Compound, Space group, Case, Functional, Result, lab value
chalcopyrite-type ZnGeP2(110) surface, -, -, the study of adsorption in HSE06 (starting from r2SCAN's structures), CO adsorption energy (HSE06) -0.24 eV, -
intermetallic HgPb4(0001) surface, R-3m, -, r²SCAN, surface energy σ 0.2 J/m^2, -
V2Mo13, P-1, (1-21) surface, r²SCAN, electron work function 4.5 eV, -
Ca2Pt7InP3, I-4m2, -, r²SCAN, average volume per atom 17 Å^3/atom, -
3R-GaCuO2, -, -, r²SCAN, K0 175 GPa, "bulk modulus = 202 GPa (delafossite, powder)"
Ag2HgSiSe3S, Cm, -, DD-r2SCANH with spin-orbit coupling, calculated Eg 1.2 eV, -
Sr2MnAs2, Ibam, -, r²SCAN, net magnetic moment μ 0.0 μ_B/atom, -
Ni5B2 (nickel boride), C2/c, Fe_i defect, r²SCAN, ΔV on adding one Fe atom 14.6 Å^3; Fe-induced change in net cell magnetic moment (one atom added) 4.77 μB, -
Bi4Ta2O11 (bismuth tantalum oxide), P-1, -, HSE06 with spin-orbit coupling where it matters, electron band mass 2.22 m₀, -
pyrochlore Ti2Y2O7, -, -, r2SCAN+U, average volume per atom 12 Å^3/atom, "volume = 11.70 Å³/atom (293 K, diffraction)"
BaLaO (barium lanthanum oxide), P4/nmm, -, r2SCAN+rVV10, enthalpy of formation -2.0 eV/atom, -
Hf2Ti3C4 (hafnium titanium carbide), C2/m, V_C^× defect, r²SCAN, M_tot(with vacancy) − M_tot(pristine) 0.00 μB, -
Ni7PdSi8 (nickel palladium silicide), P-1, -, GGA-PBEsol, elastic shear modulus 81 GPa; Young's modulus E 211 GPa, -
NiAs-type TiAs, P63/mmc, -, GGA-PBEsol, net magnetic moment μ 0.0 μ_B/atom, -
SnCdCu2Te2Se2(100) surface, C2, -, r2SCAN+rVV10, surface energy σ 0.4 J/m^2, -
Mn6AlGe (manganese aluminum germanide), Cmmm, -, r²SCAN, enthalpy of formation -0.2 eV/atom, -